Calculated properties

Ag4Cl2IBr in I-4 by HSE → calculated bandgap energy 2.58 eV
Ti3NiS6 in R-3 by GGA-PBEsol → lattice parameter a 5.763 Å, unit-cell parameter c 16.70 Å, volumetric mass density 4.094 g/cm^3, mean nearest-neighbour distance 2.350 Å; vs expt.: a = 5.88, c = 16.98 Å (diffraction)
TaMnCo2 in P4/mmm, parallel spins by MS-PBEl → highest spin moment of any atom 2.272 μ_B
Sn3CGe2 in Imm2, pressure: 6 GPa by optB88-vdW → density of states within about 0.2 eV of the Fermi energy 0.082 states/eV per atom
ordered InGaSn0.5Ge0.5Se3 in Amm2, (001) in-plane biaxial strain of +1.5% by CHGNet 0.3.0 (machine-learned potential) → atomic volume 25.7 Å^3/atom
Au3BiTe4 in C2/m by r²SCAN → E_form -0.10 eV per atom
VZrCN in R3m, -0.5% axial strain in the [0001] direction by r²SCAN → calculated bandgap energy 0.00 eV
WVSTe3 in P3m1, on the lattice of WMoSTe3 by TASK → net magnetic moment μ 0.17 μB/atom
HfMnPd6 in P4/mmm by DFT-LDA → E_form -0.52 eV per atom
BeO in Fm-3m by DFT-LDA → me* 0.44 m0
ilmenite-type lithium metaniobate in R-3, +2.25% axial strain in the [1-100] direction by PET-OMat-S (machine-learned potential) → atomic volume 11.7 Å^3/atom; vs expt.: unstrained LiNbO3 (R-3): volume 11.26 Å³/atom (diffraction)
C15 NbCo2 by HSE → incompressibility 254 GPa
Hg4ZnSeTe4 in I-4m2, -1% biaxial strain in the (001) plane by Stillinger-Weber (force field) → total energy per atom referenced to zero strain 1.124 meV per atom, average in-plane stress (tensile positive) -0.573 GPa
antifluorite dirubidium oxide, pressure: 2 GPa by optB88-vdW → atomic volume 24.4 Å^3/atom; vs expt.: Rb2O (Fm-3m) at ambient pressure: volume 25.52 Å³/atom (diffraction)
ordered ZnSe0.125Te0.875 in Pmm2 by TPSSh (remark: doubtful) → optical constant k at λ = 589 nm 0.058, optical constant k at λ = 193 nm 2.167
SbInO3 in Pnma by r²SCAN → atomic volume 13.5 Å^3/atom
NbGa12 in Im-3 by DFT-LDA → calculated bandgap energy 0.00 eV
double perovskite NaLa2TaO6, (100) in-plane biaxial strain of +2.4% by r²SCAN → calculated minimum vertical band gap 4.599 eV
TaW6Nb in P4/mmm by GGA-PBEsol (remark: without LO-TO splitting) → maximum zone-center phonon frequency (no LO-TO splitting) 256 cm^-1
TiTaMoCo in F-43m by GGA-PBEsol → lowest zone-center optical phonon frequency (negative if imaginary) 183.0 cm^-1
Cu3Ge in Pm-3m, +2.25% shear strain between [001] and [110] by MS1 → density of states within about 0.2 eV of the Fermi energy 0.299 states/eV per atom, average Fermi velocity 10.11 10⁵ m/s, total energy per atom referenced to zero strain 1.336 meV per atom, shearing stress (τ) 1.540 GPa
RbCaSbBr6 in P-31c by HLE17 → calculated bandgap energy 3.66 eV
Al2TeSe in P-6m2 by vdW-DF2 → calculated minimum vertical band gap 0.663 eV
HFeOSe in Pm by revTPSS → calculated bandgap energy 0.00 eV
MnO in R-3m, -3.6% biaxial strain in the (0001) plane by GGA-PBEsol → calculated bandgap energy 0.89 eV; vs expt.: unstrained MnO (Fm-3m): band gap 3.7 eV
CuPd2In2 in P-3m1 by r²SCAN → atomic volume 18.2 Å^3/atom
YCuF6 in R-3m by GGA-PBEsol (remark: doubtful) → mean nearest-neighbour distance 1.950 Å, unit-cell parameter c 6.622 Å
RbErS2 in R-3m, -1% axial strain in the [1-100] direction by SevenNet-0 (machine-learned potential) → total energy per atom referenced to zero strain 0.521 meV per atom, σ (uniaxial, tension positive) -0.608 GPa
SrBiF5 in Immm by GLLB-SC → calculated bandgap energy 6.66 eV
GdSH in P4/nmm, pressure: 6 GPa by HSE → calculated bandgap energy 0.00 eV
TaSeS in R3m, ordered R3m structure with 25% unlike-atom pairs by mBEEF → calculated bandgap energy 0.00 eV; vs expt.: TaSeS (phase not stated): band gap 0 eV (a metal, no gap)
BaCdO2 in P4/nmm, in the BaZnO2 lattice by HSE → calculated bandgap energy 3.08 eV